Computed values

With PBEsol, we obtain for delta-TiCu (P4/mmm) (+3.6% uniaxial strain along [100], other dimensions held) (remark: without LO-TO splitting) a highest-frequency Γ mode without LO–TO splitting of 226 cm⁻¹. With PET-MAD-S 1.6 (machine-learned potential), we obtain for SrTiO3 (Pm-3m) (on the lattice of SrZrO3) (remark: without LO-TO splitting) a highest-frequency Γ mode without LO–TO splitting of 422 cm⁻¹. Experiment gives unstrained SrTiO3 (cubic perovskite, Pm-3m) a highest zone-centre phonon of 546 cm⁻¹ (earlier experimental reports). With r2SCAN, we obtain for CaMg2Sb2 (P-3m1) (remark: without LO-TO splitting) a highest-frequency Γ mode without LO–TO splitting of 252 cm⁻¹. Calculations on B1 PbSe with PBE (remark: without LO-TO splitting) yield a highest-frequency Γ mode without LO–TO splitting of 33 cm⁻¹. As measured, it has a zone-centre TO phonon of 44 cm⁻¹ (300 K).